Computed values

Formula; Symmetry; Case; Functional; Remark; Result; experimental value
CsPt4SiTe2; P4/mmm; -; r²SCAN; -; "calculated density 10.56 g/cc; energy relative to competing phases 170 meV atom⁻¹; cohesive energy 4.63 eV/atom; total DOS at the Fermi energy 0.48 per eV per atom"; -
Au1 O4 V1; #15; -; r²SCAN; -; "modulus of rigidity (G) 18 GPa; tensile modulus 43 GPa"; -
monoclinic cobalt monogermanide (31-1); -; spin-unpolarized; RPBE; -; surface energy 1.18 J/m2; -
1T-hafnium disulfide; -; -; r²SCAN+rVV10; -; formation energy per atom -1.81 eV/atom; -
Ba23 Be1 O30 Sr6; #1; -; PBE0; -; computed bandgap energy 4.43 eV; -
Ca1 F4 O4 S1 Sr2; #51; -; HSE06; -; magnetization M 0.00 Bohr magnetons per atom; -
LiCd2InSe2S2; Pmc21; (010) surface; r²SCAN+rVV10; -; "semilocal ionization energy 5.89 eV; semi-local DFT electron affinity (EA) 4.46 eV"; -
Al1 F4 H2 Na1 Sr1; #143; -; r²SCAN+rVV10; -; formation energy per atom -2.70 eV/atom; -
Al2 Bi1 F1 O5 Pb1; #84; -; r²SCAN; -; "calculated density 7.27 g/cc; energy relative to competing phases 88 meV atom⁻¹; cohesive energy 5.16 eV/atom"; -
Au3 Mn1 Sn4 (10-10); #164; -; RPBE; -; adsorption energy of CO calculated with the RPBE functional -0.78 eV; -
Pt3 W1; #166; -; r²SCAN; -; "calculated density 20.72 g/cc; energy relative to competing phases 164 meV atom⁻¹; cohesive energy 6.37 eV/atom; total DOS at the Fermi energy 0.92 per eV per atom"; -
lithium niobite (LiNbO2); -; -; HSE06; -; mean atomic volume 9.4 Å^3/atom; volume 9.66 Å³/atom (diffraction)
(C16H17ONSe)(C16H17O2N); #1; (101) surface plane; r²SCAN+D4; -; surface energy 0.13 J/m2; -
Zn15Hf16RuO48; P1; -; HSE06; -; computed bandgap energy 3.38 eV; -
Ge1 Na3 P3 Sn2; #157; -; r²SCAN+rVV10; -; "calculated density 3.62 g/cc; energy relative to competing phases 19 meV atom⁻¹; cohesive energy 3.15 eV/atom"; -
Au2 Ca2 O7; #74; -; r²SCAN; -; magnetization M 0.00 Bohr magnetons per atom; -
GaGeH3CO3; P-1; -; HSE06; -; computed direct gap Eg^dir 5.29 eV; -
Cs1 Cu1 S4; #19; -; HSE06; -; formation energy per atom -0.51 eV/atom; -
tantalum diselenide; #190; -; r²SCAN+D4; -; computed bandgap energy 0.00 eV; TaSe2 (phase not stated): band gap 0 eV (a metal, no gap)
wurtzite beryllium telluride; #186; -; QSGW with the vertex; -; "vertex-corrected QSGW band gap 3.26 eV; minimum vertical gap Eg,dir at the vertex-corrected QSGW level 4.16 eV"; BeTe (F-43m): band gap 2.8 eV (indirect), smallest direct gap 4.1 eV (298 K)
LaIn3Te6; P4/ncc; -; r²SCAN+rVV10; -; magnetization M 0.00 Bohr magnetons per atom; -
tin sesquioxide; #148; -; r²SCAN+rVV10 for the defects, against the other code's G0W0 band edges; relaxed again to a c axis 10% shorter than its try's; p-type pinning level above the G0W0 valence band edge 1.16 eV; -
Mo1 Ni2 O15 V4; #12; -; r²SCAN+U+rVV10; -; "calculated density 4.43 g/cc; energy relative to competing phases 23 meV atom⁻¹"; -
Al1 Bi1 O6 Pb1 Ti1; #83; -; PBEsol; -; formation energy per atom -2.21 eV/atom; -
Al1 Ca2 Nb1 O6 (11-20); #148; -; r²SCAN; -; surface energy 1.40 J/m2; -
Mo1 O6 W1; #14; -; r²SCAN+U+rVV10; -; magnetization M 0.00 Bohr magnetons per atom; -
Cs1 P2 Pa1 (0001); #166; -; r²SCAN+rVV10; -; ionization energy 1.36 eV; -
Mo1 O7 Sn1 Ti1; #11; -; r²SCAN+rVV10; -; compression modulus 94 GPa; -
Co1 Si1 Sr1; #129; -; PBEsol; -; "calculated density 4.42 g/cc; energy relative to competing phases -30 meV atom⁻¹; total DOS at the Fermi energy 0.53 per eV per atom"; -
Bi15 Te22; #8; -; r²SCAN+rVV10; -; "calculated density 6.38 g/cc; energy relative to competing phases 74 meV atom⁻¹; cohesive energy 2.72 eV/atom; total DOS at the Fermi energy 0.17 per eV per atom"; -
L12 Pd3Sn; -; -; r²SCAN; -; "average surface energy of the equilibrium crystal shape 1.37 J/m2; dominant facet family's share of the equilibrium crystal shape (ECS) area 54 %; equilibrium morphology flatness 1; elongation of the Wulff polyhedron 1; Wulff shape sphericity Ψ 0.94; E_f of a 5 nm nanoparticle -0.325 eV/atom"; -
MnPd6Bi; R-3m; (0001) surface; r²SCAN; on (0001), with the saddle 0.27 eV below the gas; activation barrier Ea for dissociative adsorption of H2S(g) calculated with the r2SCAN functional 0.00 eV; -